- cesium chloride, (110)-cut slab, about 14 Å thick, with Br for the outermost Cl: PBE0+D3(BJ)-ATM electron affinity 0.59 eV
- trigonal In<sub>2</sub>GaAlSb<sub>4</sub> [P3m1]: MACE-MPA-0 (machine-learned potential) lowest optical phonon at the zone centre (negative if imaginary) 31.72 cm⁻¹
- Bi2O2Se [I4/mmm]: DFT-PBEsol volume 18.3 Å³/atom [lab value: volume 18.49 Å³/atom (diffraction)]
- tetragonal RuNiSi<sub>4</sub> [P4/mmm], substitutional platinum impurity at the ruthenium site (PtRu), 1 in 4: PET-OMat-S (machine-learned potential) substitution energy -0.53 eV
- monoclinic ZrTiN<sub>2</sub>O [Cc], neutral antisite titanium on the zirconium sublattice (TiZr), 30-atom cell: DFT-PBE mean outward shift of the defect site's first shell of neighbours -0.076 Å, largest shift of a host atom 0.148 Å
- tetragonal CdHgBr<sub>4</sub> [P-4m2], substitutional aluminum impurity at the cadmium site (AlCd), under +2% of biaxial strain in the (001) plane, 1 in 4: PBE+D3(BJ) substitution energy 0.04 eV
- rhombohedral dicalcium nitride [R-3m], (11-20) face, 7.1 Å film: DFT-PBEsol mean distance to the nearest neighbour 2.219 Å, distance between the film's outermost nuclei 5.365 Å, shortest distance between two atoms 2.174 Å
- HfTiSiGeTe<sub>8</sub>, nanosheet: LDA+SOC (remark: doubtful: it includes the strain energy of another functional's geometry) energy of mixing from HfTiGe2Te8 and HfTiSi2Te8 as such sheets 0.303 meV/atom
- orthorhombic CoFe [Imma], (001) face, 15.9 Å film: DFT-PBE (remark: doubtful: it includes the strain energy of another functional's geometry) surface energy 2.24 J/m2
- monoclinic GeSi<sub>2</sub>N<sub>4</sub> [P2<sub>1</sub>/m], (100) face, 13.5 Å film: DFT-PBE electron affinity 5.85 eV
- W [Im-3m], (111) surface, 14.6 Å film: DFT-PBEsol work function 4.29 eV [lab value: work function 4.49 eV (bcc, (111) face, mean of 11 values, field emission)]
- orthorhombic tantala [Cmmm], (110) face, 7.4 Å film: HSE06@PBE theoretical smallest direct gap 4.904 eV [lab value: bulk Ta2O5 (Amm2): band gap 4.0 eV (powder, diffuse reflectance)]
- tetragonal lithium iron arsenide [P4/nmm], (100) face, 5.7 Å film: DFT-PBEsol (remark: doubtful: it includes the strain energy of another functional's geometry) surface energy 1.32 J/m2
- trigonal Li<sub>2</sub>SnN<sub>2</sub> [P-3m1], (11-20) face, 9.8 Å film: PBE+D3(BJ) (remark: doubtful: it includes the strain energy of another functional's geometry) surface energy 1.90 J/m2
- hexagonal Pt<sub>2</sub>Si<sub>3</sub> [P6<sub>3</sub>/mmc], (0001) face, 6.1 Å film: DFT-r2SCAN surface energy 1.28 J/m2
- GaAlAsSb [R3m], neutral Al vacancy, 28-atom cell: DFT-PBEsol (remark: doubtful) net spin moment of the cell 0.244 μB, largest spin moment on one atom 0.024 μB
- LaY2 [P-6m2], (11-20) surface, 7.2 Å film: DFT-PBEsol density of states within about 0.2 eV of the Fermi level 1.732 states/eV per atom
- cubic NiRu<sub>3</sub> [Pm-3m]: DFT-PBE density of states within about 0.4 eV of the Fermi level 1.323 states/eV per atom
- wurtzite zinc(II) selenide [P6<sub>3</sub>mc], (11-20) face, 4.0 Å film: DFT-r2SCAN ionization potential 6.27 eV [lab value: ZnSe (F-43m): ionisation energy 6.82 eV (vacuum-cleaved surface)]
- rhombohedral Ga<sub>5</sub>Al<sub>2</sub>As<sub>3</sub>Sb<sub>4</sub> [R3m]: DFT-PBE formation energy -0.22 eV/atom
- monoclinic Ni<sub>3</sub>Ga<sub>4</sub> [C2/m], (110) face, 10.9 Å film: MACE-MPA-0 (machine-learned potential) surface energy 1.15 J/m2
- δ′-dititanium nitride: SevenNet-0 (machine-learned potential) volume 12.7 Å³/atom [lab value: volume 12.58 Å³/atom (diffraction)]
- SiSeS [I212121]: DFT-r2SCAN (remark: doubtful: it includes the strain energy of another functional's geometry) energy of mixing from SiS2 and SiSe2 in the I-42d structure 7.260 meV/atom
- rock-salt SnAs [Fm-3m], (001) surface, 11.4 Å film: DFT-PBEsol work function 4.66 eV
- HfZrTiSnS<sub>8</sub>, nanosheet: HSEsol electron affinity 5.46 eV
- rhombohedral gallium(II) sulfide [R-3m], nanosheet, 2 layers: PBEsol+D3(BJ) electron affinity 4.06 eV
- InTe [P-6m2], sheet, 1 layer: DFT-PBEsol electron affinity 3.95 eV
- tetragonal lithium indium telluride [I4/mcm]: PET-MAD-S 1.6 (machine-learned potential) formation energy -0.63 eV/atom
- rhombohedral InAlAsSb [R3m], neutral aluminum vacancy (VAl), 28-atom cell: AM05 density of states within about 0.4 eV of the Fermi level 0.391 states/eV per atom
- In3AlGa2P3As3 [P31m], (10-10) surface, 12.3 Å film: DFT-r2SCAN (remark: doubtful: it includes the strain energy of another functional's geometry) surface energy 0.49 J/m2
- fcc copper: MEAM (force field) shear modulus (Hill average) 51.52 GPa, Young's modulus (Hill average) 137.9 GPa, elastic constant C11 176.4 GPa, elastic constant C12 125.3 GPa, elastic constant C44 82.09 GPa, Poisson's ratio (Hill average) 0.339 [lab value: shear modulus 48.3 GPa (293 K, 99.9% purity), Young's modulus 120 GPa (293 K, soft), C11 168.4 GPa (fcc), C12 122.1 GPa (fcc), C44 75 GPa (single crystal, 300 K), Poisson's ratio 0.34 (fcc, 298 K)]
- Sr2TiNbO6 [P4/mmm], Sn substituting for Ti, 1 in 4: DFT (LDA) lattice constant a 5.579 Å, lattice constant c 3.944 Å, mean distance from the doped site to its 6 nearest neighbours 2.009 Å, change in volume per atom 1.704 %